DFT results

rev-vdW-DF2 predicts that 1T-VTe₂ (under biaxial strain of -3% in the (0001) plane) has a net magnetic moment μ of 0.20 μB per atom.
DFT (r2SCAN) predicts that Cs₂NiCl₅ [P4/mmm] has an incompressibility of 14 GPa.
DFT-PBEsol gives zircon-type HfSiO₄ (+1% [001] uniaxial strain, lateral dimensions fixed) a total energy per atom referenced to zero strain of 1.511 meV/atom and a uniaxial stress (tension positive) of 4.744 GPa.
MACE-MPA-0 (machine-learned potential) predicts that CrPd₂Cu₆ [C2/m] has a ΔHf of -0.01 eV/atom.
DFT-PBEsol predicts that Sr₂MgO₂I₂ [C2/m] (under biaxial strain of +1% in the (001) plane) has a volume of 24.3 Å3/atom.
DFT-PBEsol gives MgNiPI [Pmm2] a N(E) within ~0.2 eV of EF of 0.718 states/eV per atom and a mean Fermi velocity ⟨vF⟩ of 3.604 10⁵ m/s.
MACE-MPA-0 (machine-learned potential) predicts that Ti3WRu3Co [P4mm] has a shear modulus (VRH average) of 81.38 GPa, a Hill-averaged Young's modulus of 219.1 GPa, an elastic constant C11 of 354.5 GPa, an elastic constant C12 of 147.1 GPa, an elastic constant C13 of 203.8 GPa and an elastic constant C33 of 318.5 GPa.
DFT (r2SCAN) gives Rb₂SiSb₂ [Ibam] (under biaxial strain of +1% in the (010) plane) a total energy per atom referenced to zero strain of 1.114 meV/atom and a direction-averaged in-plane stress σip (positive for tension) of 0.446 GPa.
DFT-PBEsol predicts that bronze-phase TiO₂ (+6.75% [001]/[010] shear strain) has a total energy per atom referenced to zero strain of 9.878 meV/atom and a σ_shear of 3.969 GPa.
DFT-PBEsol gives Mn₆CAs₂ [P3̄1m] (at a pressure of 10 GPa) a N(E) within ~0.2 eV of EF of 1.209 states/eV per atom, a spin polarization P close to the Fermi level of 1.05 % and a largest local spin magnetic moment μ_spin of 0.115 Bohr magnetons.
DFT-PBEsol gives Sc₂FeGa₄Sn₂ [I4/mmm] an incompressibility of 88 GPa.
r²SCAN+D3(BJ) predicts that C₆H₅NO₃ [P2₁/m] (at a pressure of 1 GPa) has a volume of 9.0 Å3/atom. When C6H5NO3 (P21/m) at ambient pressure is measured, the volume is 9.91 Å³/atom (125 K, diffraction).
DFT-PBEsol gives IrCo₂Cu₂Al₅ [C2/m] a N(E) within ~0.2 eV of EF of 0.477 states/eV per atom.
GLLB-SC gives CsSrCO₃F [P6̄m2] (under biaxial strain of -2% in the (112̄0) plane) an electron band mass of 0.55 m_0.
MACE-MPA-0 (machine-learned potential) predicts that B20 CrSi (uniaxial strain ε = -3% along [110]) has a total energy per atom referenced to zero strain of 8.974 meV/atom and a uniaxial stress (tension positive) of -7.366 GPa.
PET-OMAD-S (machine-learned potential) gives Cd₂Be₂SSe₃ [P3m1] (remark: without LO-TO splitting) a highest phonon wavenumber at q = 0 (without LO–TO splitting) of 587 1/cm.
hybrid DFT (HSE06) gives Cu₈In₃Sn [R3m] a ΔHf of -0.05 eV/atom.
SCAN+rVV10 gives Au₃InSn₂ [P4mm] a N(E) within ~0.2 eV of EF of 0.449 states/eV per atom.
r²SCAN+D3(BJ) predicts that C₁₀H₆O₆ [C2/c] (remark: doubtful: two programs disagree under rVV10) has a volume of 9.8 Å3/atom. When it is measured, the volume is 10.47 Å³/atom (296 K, diffraction).
DFT (r2SCAN) predicts that GaAl₅P₅Sb [P3m1] has a density of 3.058 g/cm3, a mean nearest-neighbour distance of 2.387 angstrom, a cell parameter a of 3.945 angstrom, a unit cell dimension c of 19.39 angstrom and a mean distance between the antimony site and the 4 closest atoms of 2.566 angstrom.
GFN1-xTB (tight binding) predicts that Al8As7Sb [I-42m] (remark: without LO-TO splitting) has a highest phonon wavenumber at q = 0 (without LO–TO splitting) of 376 1/cm.
HSE03 gives SrYMg4Pt2 [Amm2] (-2% uniaxial strain along [100]) a volume of 23.0 Å3/atom.
hybrid DFT (HSE06) gives Ba₂Zn₂PAsO [Cm] a volume of 22.2 Å3/atom.
DFT (r2SCAN) predicts that Zr2Mo3Ni [R-3m] has a density of 8.549 g/cm3, a mean nearest-neighbour distance of 2.746 angstrom, a cell parameter a of 5.159 angstrom, a unit cell dimension c of 13.37 angstrom and a mean distance between the molybdenum site and the 6 closest atoms of 2.613 angstrom.